Calculated properties

1. orthorhombic AcClS in Pbca, orthorhombic, (121)-oriented surface: r²SCAN+rVV10 surface formation energy 0.5 J/m2
2. rutile magnesium difluoride in P42/mnm, tetragonal, (100)-oriented surface: DFT (r2SCAN) surface formation energy 0.9 J/m2
3. tetragonal Ni4Ta3W2 in P4/mmm, tetragonal: DFT (r2SCAN) E_form -0.2 eV per atom
4. orthorhombic BiLi3O6Zn2 in Fddd, orthorhombic: r²SCAN+rVV10 E_form -1.7 eV per atom
5. RhIr3GaGe3 in Pm: DFT (PBEsol) total magnetic moment per atom 0.0 μ_B/atom
6. tetragonal FeSiTa4 in P4/mcc, tetragonal, (100)-oriented surface: DFT (r2SCAN) work function 4.3 eV
7. Ru2NbGe in I4/mmm, (102) surface: DFT (r2SCAN) work function 4.0 eV
8. cubic BMn2Pd6 in Fm-3m, cubic, (311)-oriented surface: DFT (r2SCAN) surface formation energy 1.8 J/m2
9. monoclinic Hf2LaNaS6 in C2/m, monoclinic: DFT (r2SCAN) G 18 GPa, Young's modulus E 44 GPa
10. Lu3YO6 in R-3: PBE0 cell volume per atom 14 Å³ per atom
11. trigonal C18Ca3F2 in P3m1, trigonal: r²SCAN+rVV10 compression modulus 150 GPa
12. orthorhombic ordered Ba0.5Sr1.5GaNbO6 in Ibam, orthorhombic: DFT (r2SCAN) G 98 GPa, Young's modulus E 248 GPa
13. rhombohedral Mo2Ni5O14Te in R3, rhombohedral: r²SCAN+U+rVV10 (remark: the magnetic order is undecided) total magnetic moment per atom 0.1 μ_B/atom
14. monoclinic Co3Ni2Pt in C2, monoclinic: DFT (r2SCAN) G 85 GPa, Young's modulus E 226 GPa
15. orthorhombic InLaS3SeSr in Pmc21, orthorhombic: r²SCAN+rVV10 E_form -1.9 eV per atom
16. rhombohedral germanium(II) selenide (GeSe) in R-3m, rhombohedral: G0W0@r²SCAN (with r²SCAN's spin-orbit coupling added) calculated direct bandgap E_g,dir (G0W0 with SOC) 1.79 eV, calculated ΔE_g (direct minus fundamental, SOC-corrected G0W0) 0.76 eV
17. monoclinic KSe4TmZr in P2/c, monoclinic: hybrid DFT (HSE06) (remark: 4f levels left out) calculated smallest valence-to-conduction band separation at the same k-point 1.86 eV
18. tetragonal zinc silicon nitride (ZnSiN2) in P41212, tetragonal: DFT (r2SCAN) density 4.75 g/cm³, decomposition energy ΔE_d (compound minus competing phases) 46 meV atom⁻¹, cohesive energy per atom 4.85 eV per atom
19. K8Hg2In5VTe16 in Cmm2: hybrid DFT (HSE06) calculated bandgap 0.0 eV
20. rhombohedral InIrRb2S2Te2 in R-3m, rhombohedral: hybrid DFT (HSE06) calculated smallest valence-to-conduction band separation at the same k-point 0.75 eV, calculated band gap with SOC 0.37 eV
21. tetragonal BeO6V2 in I41/acd, tetragonal: DFT (PBEsol) density 2.32 g/cm³, decomposition energy ΔE_d (compound minus competing phases) 1 meV atom⁻¹
22. trigonal Ca2InNTl3 in P3m1, trigonal, (01-12)-oriented surface: r²SCAN+rVV10 surface formation energy 0.6 J/m2
23. orthorhombic BCuS2 in Pna21, orthorhombic: hybrid DFT (HSE06) calculated smallest valence-to-conduction band separation at the same k-point 3.50 eV; vs experiment: BCuS2 (I-42d): optical gap 3.61 eV (at an unstated temperature, by diffuse reflectance, on a powder)
24. monoclinic CoNaNi2O6 in C2/m, monoclinic: r²SCAN+U+rVV10 compression modulus 84 GPa
25. tetragonal LaRh2Si2 in I4/mmm, tetragonal: DFT (r2SCAN) G 83 GPa, Young's modulus E 205 GPa
26. trigonal BiO7RuSe in P-3, trigonal: r²SCAN+rVV10 total magnetic moment per atom 0.0 μ_B/atom
27. rhombohedral GaGeIrPtTa2 in R3m, rhombohedral: DFT (r2SCAN) density 13.70 g/cm³, decomposition energy ΔE_d (compound minus competing phases) 6 meV atom⁻¹, cohesive energy per atom 6.60 eV per atom
28. tetragonal Au4KLa2 in I4/mmm, tetragonal: DFT (PBEsol) E_form -0.6 eV per atom
29. rhombohedral Cu3SeTe3V in R3m, rhombohedral: DFT (r2SCAN) total magnetic moment per atom 0.0 μ_B/atom
30. rhombohedral Al3Cu3Ni2 in R-3m, rhombohedral: DFT (r2SCAN) total magnetic moment per atom 0.0 μ_B/atom
31. cubic Ba7O24Ta8 in Pm-3m, cubic: DFT (r2SCAN) decomposition energy ΔE_d (compound minus competing phases) 26 meV atom⁻¹
32. chalcopyrite silver selenogallate in I-42d, tetragonal: DFT (r2SCAN) cell volume per atom 25 Å³ per atom; vs experiment: volume 24.26 Å³/atom (diffraction)